With DFT (PBE), we obtain for a Ti substitutional (TiNb) in bcc Nb (1-in-32 replacement) a lattice constant a of 3.305 Å, a mean distance from the doped site to its 8 nearest neighbours of 2.872 Å and a change in volume per atom of -0.194 %.

With DFT (PBE), we obtain for a sheet of TaS2 (under +4% of biaxial strain in its plane) a lattice constant a of 3.475 Å and a height between the outermost atoms of 3.049 Å.

With r2SCAN+D3(BJ), we obtain for Hf₂TiS₃Se₃ [Cm, No. 8] a lattice constant a of 18.81 Å, a lattice constant b of 3.620 Å, a lattice constant c of 5.993 Å, a density of 6.007 g/cm³, a mean distance to the nearest neighbour of 2.523 Å and a β of the conventional cell of 90.38 °.

With DFT (PBE), we obtain for A7 Sb a lattice constant a of 4.379 Å and a lattice constant c of 11.48 Å. Experimentally, it has a = 4.31, c = 11.279 Å (powder, 298 K).

With DFT (PBEsol), we obtain for C substituting for N (site 6 of 6) in In3Ga2AlN6 [Cm] (5.56% C) a lattice constant a of 12.28 Å, a lattice constant b of 3.346 Å, a lattice constant c of 8.010 Å, a mean distance from the doped site to its 4 nearest neighbours of 2.070 Å and a change in volume per atom of 0.528 %.

Calculations on RbMnSb [P4/nmm, No. 129] (with -1.5% equibiaxial strain parallel to (001) in the ordered crystal's frame) with DFT (PBEsol) yield a lattice constant a of 4.497 Å and a lattice constant c of 8.721 Å. Measurements on unstrained RbMnSb (P4/nmm) find a = 4.733, c = 8.464 Å (diffraction).

With DFT (PBEsol), we obtain for a vanadium atom occupying a Ti lattice site in ordered Hf₀.₇₅Ti₀.₂₅N [Pm3̄m, No. 221] (1-in-4 replacement) a lattice constant a of 4.431 Å, a mean distance from the doped site to its 6 nearest neighbours of 2.225 Å and a change in volume per atom of -0.341 %.

Calculations on In2Al3Sb2As3 [Cm] with DFT (r2SCAN) yield a lattice constant a of 7.390 Å, a lattice constant b of 4.267 Å and a lattice constant c of 17.65 Å.

With r2SCAN+D3(BJ), we obtain for MoSSe [P-6m2] a lattice constant a of 3.232 Å and a lattice constant c of 12.68 Å.

Calculations on a F atom occupying an O lattice site (FO) (next to 1 Si) in ordered Sn₀.₅Si₀.₅O₂ [Cmmm, No. 65] (+0.8% equibiaxial strain parallel to (001), a {001} plane of the underlying tetragonal lattice, F doping level 12.5%) with DFT (PBEsol) yield a lattice constant a of 6.329 Å, a lattice constant b of 6.503 Å, a lattice constant c of 3.335 Å, a mean distance from the doped site to its nearest neighbour of 1.825 Å and a change in volume per atom of 12.69 %.

With DFT (PBE), we obtain for AgCuNiSn [F4̄3m, No. 216] a lattice constant a of 6.275 Å, a density of 9.376 g/cm³, a mean distance to the nearest neighbour of 2.717 Å and a shortest distance between two atoms of 2.717 Å.

With DFT (PBEsol), we obtain for CdZn₅S₄Te₂ [Cm, No. 8] a lattice constant a of 13.34 Å, a lattice constant b of 3.987 Å, a lattice constant c of 11.27 Å, a density of 5.027 g/cm³, a mean distance to the nearest neighbour of 2.387 Å and a β of the conventional cell of 114.9 °.

Calculations on a sheet of Bi3SbTe6 with DFT (PBE) yield a lattice constant a of 4.397 Å, a lattice constant b of 7.629 Å and a height between the outermost atoms of 7.555 Å.

With DFT (PBEsol), we obtain for ordered GaP₀.₅Sb₀.₅ [P4̄m2, No. 115] a lattice constant a of 4.075 Å, a lattice constant c of 5.795 Å, a density of 5.043 g/cm³, a mean distance to the nearest neighbour of 2.458 Å and a mean distance from Ga to its 4 nearest neighbours of 2.503 Å.

Calculations on a Sn atom occupying a Mg lattice site (SnMg) in ordered Sc₃Mg₀.₅Cd₀.₅C [Fm3̄m, No. 225] (1-in-4 replacement) with DFT (PBEsol) yield a lattice constant a of 9.066 Å, a mean distance from the doped site to its 12 nearest neighbours of 3.177 Å and a change in volume per atom of -0.795 %.

With DFT (PBE), we obtain for CrNiAs [P-62m] a lattice constant a of 6.215 Å and a lattice constant c of 3.624 Å. In the lab, it shows a = 6.113, c = 3.659 Å (298 K, powder X-ray diffraction).

Calculations on a Pb atom occupying a Sb lattice site (PbSb) in LaSbTe [P4/nmm, No. 129] (1-in-8 replacement) with DFT (PBE) yield a lattice constant a of 4.447 Å, a lattice constant c of 9.606 Å, a mean distance from the doped site to its 8 nearest neighbours of 3.349 Å and a change in volume per atom of 0.412 %.

Calculations on an In atom occupying a Sn lattice site (InSn) in SnSi₅ [C2/m, No. 12] (16.7% In substitution) with DFT-LDA yield a lattice constant a of 13.17 Å, a lattice constant b of 3.905 Å, a lattice constant c of 11.26 Å, a mean distance from the doped site to its 4 nearest neighbours of 2.525 Å and a change in volume per atom of -0.212 %.

Calculations on Ga substituting for Si in SrSiO3 [Pm-3m] (1 in 8) with DFT (r2SCAN) yield a lattice constant a of 3.696 Å, a mean distance from the doped site to its 6 nearest neighbours of 1.974 Å and a change in volume per atom of 2.762 %.

With DFT (PBEsol), we obtain for B2 NiAl [Pm-3m] a lattice constant a of 2.862 Å, a density of 6.069 g/cm³, a mean distance to the nearest neighbour of 2.479 Å and a mean distance from Ni to its 8 nearest neighbours of 2.479 Å. In experiments on it, a = 2.887 Å (298 K) and the density is 5.86 g/cm³.

With DFT (PBEsol), we obtain for GeCSi₄ [P1̄, No. 2] a lattice constant a of 6.231 Å, a lattice constant b of 6.235 Å, a lattice constant c of 6.248 Å, a density of 3.270 g/cm³, a mean distance to the nearest neighbour of 1.993 Å and a shortest distance between two atoms of 1.910 Å.

With PBE+D3(BJ), we obtain for Cl substituting for S (site 1 of 6) in Mo3ReS6Se2 [Cm] (8.33% Cl) a lattice constant a of 25.44 Å, a lattice constant b of 3.169 Å, a lattice constant c of 5.480 Å, a mean distance from the doped site to its 3 nearest neighbours of 2.686 Å and a change in volume per atom of 1.491 %.

With DFT-LDA, we obtain for a C atom occupying a B lattice site (CB) in MgTiB₄ [P6/mmm, No. 191] (2.78% C substitution) a lattice constant a of 2.997 Å, a lattice constant c of 6.721 Å, a mean distance from the doped site to its 3 nearest neighbours of 1.669 Å and a change in volume per atom of -0.495 %.

Calculations on TiW₂CN₂ [P6̄m2, No. 187] with DFT (r2SCAN) yield a lattice constant a of 2.879 Å and a lattice constant c of 8.411 Å.